{"formula": "CrPRu", "sg": "Pnma", "xc": "HSE06", "theoretical band-gap energy [eV]": 0.35}
{"formula": "Hg4Se2SnTe3", "sg": "R3m", "xc": "HSE06", "theoretical band-gap energy [eV]": 0.00}
{"formula": "Cd2HgMg2S4Se", "sg": "C2", "case": "C2 order with 56% unlike pairs", "xc": "r²SCAN", "atomic volume [Å³ per atom]": 20.2}
{"formula": "Ge2NpPt2", "sg": "I4/mmm", "xc": "r²SCAN", "remark": "not the ground state; doubtful: it relaxed to a cell whose proportions differ from the given one's by over 8%", "enthalpy of formation [eV atom⁻¹]": -0.72}
{"formula": "Cd6LaSc", "sg": "P4/mmm", "xc": "TM", "mean density of states in a window of roughly ±0.2 eV centred on EF [states/eV per atom]": 0.400}
{"formula": "xenon (Xe)", "sg": "Fm-3m", "xc": "HSEsol", "remark": "doubtful: the result may owe much to the strain of another method's geometry", "direction-averaged hole mass mh (harmonic mean) [m₀]": 1.981}
{"formula": "Hf4PdPt", "sg": "P4/mmm", "case": "+0.75% biaxial strain in the (001) plane", "xc": "MACE-MPA-0 (machine-learned potential)", "atomic volume [Å³ per atom]": 19.5}
{"formula": "YNiCuZn", "sg": "R3m", "case": "+2% uniaxial strain along [11-20]", "xc": "PBEsol", "atomic volume [Å³ per atom]": 16.5}
{"formula": "C8O4Se2", "sg": "Pca21", "xc": "revPBE0+SOC", "theoretical smallest valence-to-conduction band gap at the same k-point [eV]": 3.042}
{"formula": "α-lead(II) oxide", "case": "-1% uniaxial strain along [100]", "experiment": "unstrained PbO (P4/nmm): smallest direct gap 2.84 eV (300 K, optical absorption)", "xc": "MN15", "theoretical smallest valence-to-conduction band gap at the same k-point [eV]": 4.939}
{"formula": "Al3Co2Fe", "sg": "I4/mmm", "case": "I4/mmm order with 56% unlike pairs", "xc": "PBEsol", "enthalpy of formation [eV atom⁻¹]": -0.55}
{"formula": "CrCsSe2", "sg": "R-3m", "xc": "PBEsol", "enthalpy of formation [eV atom⁻¹]": -0.75}